1. Cd8Te3Se4S (Cm): HSE06 hybrid DFT D_calc 5.489 g/cc, avg. NN distance rNN 2.667 angstrom, lattice constant a 14.48 angstrom, b-axis lattice constant 8.869 angstrom, unit cell dimension c 10.55 angstrom, conventional unit-cell parameter β 133.3 degrees
2. YAu4 (C2/m), (100) surface, 10.0 Å film: r²SCAN+SOC WF 4.58 eV
3. Zr5AlSn3 (P63/mcm): HSE06 hybrid DFT DOS near EF (about ±0.4 eV) 0.512 states/eV per atom
4. OsRuSrO6 (P312), (11-20) surface, 5.3 Å film: r2SCAN meta-GGA largest local magnetic moment (spin contribution) 0.504 Bohr magnetons
5. Ga3Al5P8 (Amm2), neutral P vacancy (site 6 of 6), 32-atom cell: r²SCAN+D3(BJ)-ATM (remark: doubtful) net spin magnetization integrated over the cell 1 Bohr magnetons
6. WTi2CaO8 (C2/m), (1 0 0) surface, 10.5 Å film: PBEsol+DMFT maximum PM-phase persistent d-shell moment 0.000 Bohr magnetons, maximum instantaneous local moment of a d shell 1.210 Bohr magnetons
7. Ag3PS4 (Pmn2_1), substitutional niobium impurity at the silver site (site 1 of 2), 1 in 12: HSE06 hybrid DFT calculated largest energy gap near the Fermi level 1.298 eV, calculated E_LUMO − E_HOMO 1.298 eV; vs experimental value: undoped Ag3PS4 (Pmn21): band gap 2.43 eV (powder, diffuse reflectance)
8. NbSeBr3 (P2/c), neutral vacant niobium site, 40-atom cell: r²SCAN+D3(BJ) net spin magnetization integrated over the cell 1 Bohr magnetons, largest local magnetic moment (spin contribution) 0.359 Bohr magnetons